DFT results

Experimentally, In (I4/mmm) has a volume of 25.49 Å³/atom (diffraction). At the DFT-LDA level, bcc indium shows a cell volume per atom of 25.0 Å3/atom.

At the GGA-PBE level, palladium on the titanium site (Pd_{Ti}) in titanium dioxide (TiO2) (Pnma, orthorhombic) (1 in 8) shows a unit-cell parameter a of 5.620 Å, a b lattice parameter of 3.751 Å, a unit-cell parameter c of 9.278 Å, a ⟨d⟩ from the doped site to its 5 NNs of 1.965 Å and a change in average atomic volume of -4.447 %.

According to GGA-PBEsol, a neutral native oxygen interstitial (O_{i}) in indium aluminum oxide (InAlO3) (R32, rhombohedral) (40-atom cell) has a greatest distance moved by any host atom of 0.722 Å.

According to PBE+D3(BJ), a two-dimensional structure of Bi4Se3Te3 (P2/m, monoclinic) (1 layer) has a valence band maximum below the vacuum level of 5.56 eV.

According to GGA-PBE, the (110) surface of beta′-CuZn (12.4 Å film) has a WF of 4.48 eV.

In the lab, bulk CaTe (Fm-3m) shows an optical gap of 4.1 eV. According to revPBE, the (110) surface of rock-salt calcium telluride (6.7 Å film) has a calculated band gap of 1.05 eV.

Experiment gives Si0.5Ge0.5 (alloy, amorphous) an optical gap of 1.45 eV (film, hydrogenated a-Si,Ge:H, about 50 at.% Ge, glow discharge, Tauc plot). At the HSE06@PBE level, the (11-20) surface of wurtzite SiGe (3.9 Å film, hydrogen-capped) shows a calculated band gap of 3.68 eV.

According to HSEsol, a two-dimensional structure of platinum disulfide (PtS2) (P-3m1, trigonal) (1 layer) has a valence band maximum below the vacuum level of 7.07 eV.

At the GGA-PBE level, Ga2PSb (R3m, rhombohedral) shows a cell volume per atom of 25.3 Å3/atom.

At the GGA-PBE level, a neutral niobium vacancy (V_{Nb}) in a sheet of NbWS3Se (36-atom cell) (remark: doubtful) shows an average DOS within approximately ±0.4 eV of the Fermi level of 0.496 states/eV per atom.

At the GGA-PBE level, neutral hydrogen in an interstitial position (H_{i}) in silver diphosphide (AgP2) (P2_1/c, monoclinic) (24-atom cell, from the pure elements) (remark: doubtful: it includes the strain energy of another functional's geometry) shows a formation enthalpy of 1.44 eV.

According to GGA-PBEsol, SnPbSe2 (P4/mmm) has a unit-cell parameter a of 4.264 Å, a unit-cell parameter c of 6.039 Å, a calculated density of 7.316 g cm⁻³, an avg. NN distance r_NN of 3.015 Å and a mean bond length at the Se site for 6-fold coordination of 3.017 Å.